Simulation summary

In the lab, NaMnCl3 (R-3) shows a volume of 23.36 Å³/atom (diffraction). With PBEsol, we obtain for NaMnCl3 (space group R-3) a volume of 22.7 Å³/atom.
Calculations on MgAgF₄ (space group P2₁/c, monoclinic) with r2SCAN (remark: without LO-TO splitting) yield a top optical phonon of 493 cm-1.
With HSE06, we obtain for ordered In₀.₅Al₀.₅Sb (space group R3m, rhombohedral) ((0001) biaxial strain, ε = +0.75%) a theoretical band gap of 1.02 eV.
With rVV10, we obtain for GeNb₃C₃Sn (space group Pmm2, orthorhombic) ((001) biaxial strain, ε = +0.5%) (remark: without LO-TO splitting) a top optical phonon of 623 cm-1.
Calculations on MnFe₃ (space group Pm3̄m, cubic) with OFR2 yield a net moment of 2.84 μB/atom.
With r2SCAN, we obtain for Pb₃MgSnS₅ (space group R3m, rhombohedral) a hole mass (harmonic mean over directions) of 0.191 m_e.
With r2SCAN, we obtain for Fe₂SnPb (space group Imm2, orthorhombic) a density of 9.335 g/cm³, a mean distance to the nearest neighbour of 2.666 Å, a lattice constant a of 5.412 Å, a lattice constant b of 9.216 Å, a lattice constant c of 9.364 Å and a mean distance from Sn to its 6 nearest neighbours of 2.726 Å.
With PBEsol, we obtain for Sr₃BSbO₃ (space group P6₃/mmc, hexagonal) an elastic constant C33 of 84.02 GPa, an elastic constant C44 of 32.21 GPa, a Poisson's ratio (Hill average) of 0.229, a longitudinal speed of sound in a polycrystal of 4.889 km/s, a transverse speed of sound in a polycrystal of 2.897 km/s and an elastic Debye temperature of 348.4 K.